First-principles data

Task: estimate the DFT-r2SCAN result for As1 Bi1 Ca1 Mg2 in #156.
Answer: E_f -0.9 eV per atom

Task: estimate the DFT-PBEsol result for MgZnCd2Se4 in Cm (remark: doubtful).
Answer: static dielectric constant κ 10

Task: estimate the DFT-HSE06 result for Ga2 Ti1 Zn1 in #123.
Answer: lowest zone-centre optic mode frequency (negative when imaginary) 152.0 1/cm

Q: What does HSE06+D3(BJ) give for TaMoS3Te in P3m1?
A: The density of states within about 0.2 eV of the Fermi energy is 0.192 states/eV per atom, the electron spin polarization in an energy window around EF is -74.11 % and the largest single-site spin moment (m_max) is 0.373 μB.

Task: estimate the r2SCAN0 result for magnesium telluride in #160 (-1% (0001) biaxial strain) (remark: doubtful: the k-mesh, or the interpolation on it, may be too coarse).
Answer: theoretical band-gap energy 4.4 eV
In experiments on unstrained MgTe (F-43m), the band gap is 3.67 eV (2 K).

Task: estimate the PET-OMat-S (machine-learned potential) result for Mg1 Sn5 Te6 in #12 (remark: without LO-TO splitting).
Answer: top zone-centre optical mode 158 1/cm

Q: What does DFT-HSE06 give for Ge3Si5 in R3m?
A: The volume is 21 Å^3/atom.

Q: What does DFT-r2SCAN give for Cd1 Cu2 S3 Se1 Sn1 in #8 (remark: doubtful: the gap is so narrow that the bands may be inverted)?
A: The hole eff. mass (directional harmonic avg.) is 0.246 m0.